Formula & Space group & Case & Functional & Remark & Result & measured \\
\hline
rhombohedral Hf$_{4}$C$_{3}$S & #166 & neutral O$_{\mathrm{i}}$ defect, 32 atoms per supercell & r²SCAN & - & electronic density of states near the Fermi level (within about 0.4 eV) 0.182 states/eV per atom & - \\
SrLaAuIn & F-43m & neutral In vacancy, 32-atom cell, from the pure elements & PBEsol & - & defect formation energy 0.79 eV & - \\
tetragonal AlPt$_{9}$Ta$_{2}$ & #123 & neutral V$_{\mathrm{Ta}}$ defect, 24-atom host supercell, chemical potentials taken from the elemental phases & PBEsol & - & defect formation energy 1.91 eV & - \\
Ga3Al5As8 & Pmm2 & neutral Ga-on-Al antisite (site 2 of 4), 64-atom cell & r²SCAN & - & mean outward relaxation of the nearest neighbours around the defect 0.002 Å; largest host-atom relaxation distance 0.004 Å & - \\
Mg2Pd4In3 & P-3m1 & (11-20) surface, 9.1 Å film & HSE06 & - & calculated energy gap 0.00 eV & - \\
tetragonal WVTi(100) surface & #129 & d$_{slab}$ = 9.3 Å & r²SCAN+SOC & - & calculated energy gap 0.00 eV & - \\
Ta2IrB2 & P4/mbm & neutral Ir-on-Ta antisite, 30-atom cell, from the pure elements & PET-OMAD-S (machine-learned potential) & - & defect formation energy 1.83 eV & - \\
MoWTa & - & (100) surface slab, thickness ≈ 13 Å, Nb substituted for the outermost Mo & HSEsol+SOC & - & vacuum work function 4.18 eV & - \\
tetragonal Cr$_{4}$W$_{3}$V(110) surface & #123 & d$_{slab}$ = 10.5 Å & PBEsol & - & surface energy per unit area 3.48 J m-2 & - \\
monoclinic ZnTi$_{8}$Sb$_{2}$ & #12 & - & HISS & - & electronic density of states near the Fermi level (within about 0.4 eV) 0.637 states/eV per atom & - \\
monoclinic Nb$_{7}$Ta$_{2}$ & #12 & Hf$_{\mathrm{Nb}}$ defect (site 1 of 4), substituted fraction x = 1/28 & r²SCAN & - & substitutional energy 0.23 eV & - \\
hexagonal ZnAuLa$_{2}$Si$_{2}$(11$\bar{2}$0) surface & #187 & d$_{slab}$ = 8.5 Å & HSEsol & - & electronic density of states near the Fermi level (within about 0.2 eV) 0.576 states/eV per atom & - \\
monoclinic Cu$_{2}$LaF$_{6}$(010) surface & #12 & d$_{slab}$ = 4.1 Å & HSE06 & doubtful & calculated energy gap 0.46 eV & - \\
rhombohedral CrCl3 & R-3 & sheet, 1 layer & rev-vdW-DF2 & - & magnetization M 0.75 μ_B/atom & - \\
pyrite platinum pernitride & - & Ge$_{\mathrm{N}}$ defect, substituted fraction x = 1/16 & r²SCAN+D3(BJ)-ATM & doubtful: the moment doesn't fit the electron count, so bands are partly filled on this k-mesh & total spin magnetic moment of the cell 0.719 Bohr magnetons; largest atomic spin magnetic moment 0.188 Bohr magnetons & - \\
Sn$_{3}$Yb & - & (111) surface slab, thickness ≈ 11 Å, Ge substituted for the outermost Sn & MVS & - & vacuum work function 3.79 eV & - \\
CaIrP & P213 & (001) surface, 6.1 Å film & HSE06 & - & vacuum work function 3.72 eV & - \\
hexagonal ZrSe$_{2}$ (zirconium diselenide) & #187 & 2D sheet, 3L & HSE06+D3 & - & calculated energy gap 0.56 eV & ZrSe2 (P-3m1): band gap 1.1 eV (film, doped, 1 layer, 300 K, ARPES) \\
PbO & P212121 & (001) surface, 13.0 Å film & HISS & doubtful: it includes the strain energy of another functional's geometry & surface energy per unit area 0.24 J m-2 & - \\
monoclinic Tl$_{5}$Cl$_{3}$Br$_{2}$(010) surface & #12 & d$_{slab}$ = 8.8 Å & r²SCAN & - & ionization energy 5.63 eV & - \\
orthorhombic AlCoNb(010) surface & #62 & d$_{slab}$ = 3.9 Å & HSE06 & - & vacuum work function 4.64 eV & - \\
Co4CuPt3Ni6 & P1 & - & HSE06 & doubtful: it includes the strain energy of another functional's geometry & excess enthalpy over a mechanical mixture of C2/m Co$_{2}$Pt$_{2}$Ni$_{3}$ and C2/m Co$_{2}$Cu$_{2}$Ni$_{3}$ -3.115 meV atom⁻¹ & - \\
proustite (silver thioarsenite) & - & - & MACE-MPA-0 (machine-learned potential) & - & atomic volume 22.4 Å3/atom & volume 21.03 Å³/atom (300 K, diffraction) \\
ZrPd5Zn4 & P4/mmm & (110) surface, 8.5 Å film & r²SCAN & doubtful & electronic density of states near the Fermi level (within about 0.2 eV) 0.493 states/eV per atom & - \\